## Sc2CrFeO6 (R3)
RPBE results
remark: doubtful
directional harmonic mean hole mass ⟨1/mh*⟩⁻¹: 2.569 mₑ

## orthorhombic HfVN2 (Imm2), keeping the NbVN2 lattice
revPBE results
magnetic moment: 0.20 μ_B/atom

## monoclinic CoPd (C2/m), (100) plane strained biaxially by +1%, remaining dimensions unchanged
PET-OMat-S (machine-learned potential) results
E(ε) − E(0): 3.170 meV atom⁻¹
mean in-plane stress (negative in compression): 3.618 GPa

## Li14MnCoO9 (P3)
r²SCAN results
calculated gap between occupied and unoccupied bands at the sampled k-points (may overestimate the band gap, reported as 0 below 0.1 eV): 2.16 eV

## hexagonal Ni6CSi2 (P-62m)
PET-OMat-S (machine-learned potential) results
bulk elastic modulus: 218 GPa

## cubic LiIn2Sn (Fm-3m)
BLYP results
ΔHf: -0.06 eV atom⁻¹

## monoclinic Na2FeSe2O8 (C2/c)
r²SCAN results
calculated gap between occupied and unoccupied bands at the sampled k-points (may overestimate the band gap, reported as 0 below 0.1 eV): 0.62 eV

## hexagonal MoReS4 (P-6m2)
GGA-PBE results
remark: doubtful: it includes the strain energy of another functional's geometry
ΔHf: -0.57 eV atom⁻¹

## Ga4S3Te3 (C2/m)
GGA-PBE results
calculated VBM–CBM gap: 0.00 eV

## body-centered cubic Li, initial space group I-43d
PBE+D3(BJ) results
mean atomic volume: 19.0 Å³/atom
experiment: volume 21.61 Å³/atom (293 K, diffraction)

## monoclinic MnFe3 (C2/m), -1% equibiaxial strain in (001)
GGA-PBE results
remark: doubtful
unit-cell parameter a: 8.211 angstrom
b: 2.450 angstrom
unit-cell parameter c: 4.371 angstrom
volumetric mass density: 8.507 g/cm³
mean NN distance: 2.450 angstrom
shortest Fe–X distance (X in the first shell): 2.450 angstrom

## phenacite-type Ge3N4, uniaxially strained by -2.25% along [1-100]
GGA-PBEsol results
unit-cell parameter c: 3.091 angstrom
volumetric mass density: 5.307 g/cm³
mean NN distance: 1.830 angstrom
shortest N–X distance (X in the first shell): 1.823 angstrom
distance from N to its farthest first-shell neighbor: 1.846 angstrom
mean transverse normal strain: 0.684 %
experiment: unstrained Ge3N4 (rhombohedral, R-3): density 5.25 g/cm³ (pycnometry); unstrained Ge3N4 (β, P63/m): a = 8.028, c = 3.077 Å

## orthorhombic GeSi5 (Imm2)
GGA-PBEsol results
mean atomic volume: 20.5 Å³/atom

## Mn2AsPS6, free-standing 2D crystal
SCAN results
remark: doubtful
conduction band minimum below the vacuum level: 5.49 eV

## MgCd2ZnSe4 (P3m1)
GGA-PBEsol results
electron effective mass: 0.10 mₑ

## monoclinic CoPdNi2 (C2/m), uniaxially strained by -1% along [100]
PET-OMat-S (machine-learned potential) results
E(ε) − E(0): 0.977 meV atom⁻¹
axial stress under uniaxial loading (tensile positive): -2.619 GPa